First-principles data

MgTiRuIr (F-43m), +1% biaxial strain in the (111) plane / OFR2 / volume per atom: 14.5 Å³ per atom
SiGe (P63mc), +1% biaxial strain in the (10-10) plane / Tersoff (force field) / volume per atom: 21.6 Å³ per atom
Fr3CsPt2H4 (Amm2) / r²SCAN / volume per atom: 27.4 Å³ per atom
Ti6N (P-31m), (0001) biaxial strain, ε = +1% / r²SCAN / volume per atom: 15.6 Å³ per atom
TaPt (Cmcm) / PET-OMat-S (machine-learned potential) / volume per atom: 16.8 Å³ per atom
Ti3In2 (R-3m) / WC / volume per atom: 18.3 Å³ per atom
Mg2SnGeN4 (Pmn21) / PET-OMat-S (machine-learned potential) / volume per atom: 13.1 Å³ per atom
Rb4Li4TeSe3 (I4mm) / GGA-PBEsol / volume per atom: 27.2 Å³ per atom
Sc2HfIr2 (P-3m1) / BLYP / volume per atom: 20.6 Å³ per atom
rhombohedral BaBiO3, (11-20) biaxial strain, ε = +1.5% / r²SCAN+rVV10 / volume per atom: 16.6 Å³ per atom [experiment: unstrained BaBiO3 (R-3): volume 16.52 Å³/atom (diffraction)]
SnSi3 (P-4m2), uniaxial [100] strain of +3% / SCAN / volume per atom: 23.6 Å³ per atom
AuAlS2 (Pccm) / HSE06+D3 / volume per atom: 22.7 Å³ per atom